DFT results

When C8H32B6CrO2 (P21/c) is calculated with r2SCAN+rVV10 (remark: not the ground state), the lattice parameter a is 8.879 Å, the lattice constant b is 8.425 Å, the cell length c is 12.34 Å, the mean NN distance is 1.180 Å, the conventional-cell β is 123.3 deg and the longest Cr bond length in the first coordination shell is 1.999 Å. As measured, it has a = 9.224, b = 8.725 Å (single crystal, 193 K, single-crystal X-ray diffraction, on the paper's own axes).
When Al12 Cr1 (Im-3) is calculated with DFT (r2SCAN), the B0 is 96 GPa.
When Al5 As6 In2 P1 (R3m) is calculated with DFT-PBEsol (remark: doubtful), the effective mass of electrons is 0.08 m0.
When Fe7 Ge6 Zr4 (Im-3m) (+1.5% equibiaxial strain in (001)) is calculated with DFT (r2SCAN), the atomic volume is 16 A^3/atom.
We ran TPSS on Nb1 Si4 Ti2 V1 (Pmmm) (-1.5% equibiaxial strain in (010)) and found that its N(E) within ~0.2 eV of EF is 0.499 states/eV per atom.
When Ti2GaN (P63/mmc) is calculated with hybrid DFT (HSE06), the N(E) within ~0.2 eV of EF is 0.313 states/eV per atom.
We ran SOGGA on Cu1 O3 Pr1 (R-3c) and found that its formation energy is -2.1 eV atom⁻¹.
We ran MACE-MPA-0 (machine-learned potential) on Ca2Lu2O5 (P4/mmm) and found that its formation energy is -3.2 eV atom⁻¹.
When Al6 Zr1 (Fm-3m) is calculated with DFT-PBEsol (remark: doubtful), the N(E) within ~0.2 eV of EF is 0.472 states/eV per atom.
When Ge1 La2 Lu2 O1 Si1 (Cmcm) is calculated with DFT (r2SCAN), the N(E) within ~0.4 eV of EF is 0.686 states/eV per atom and the E − E(I4mm ordering) is 0.622 meV atom⁻¹.
When O4 Rb2 U1 (I4/mmm) is calculated with PET-MAD-S 1.6+D3(BJ) (machine-learned potential), the atomic volume is 19 A^3/atom.
When NaCl-type BaS (under biaxial strain of +2.4% in the (111) plane, other dimensions fixed) is calculated with MACE-MPA-0 (machine-learned potential), the strain energy is 12.09 meV atom⁻¹ and the mean biaxial stress (tension positive) is 2.298 GPa.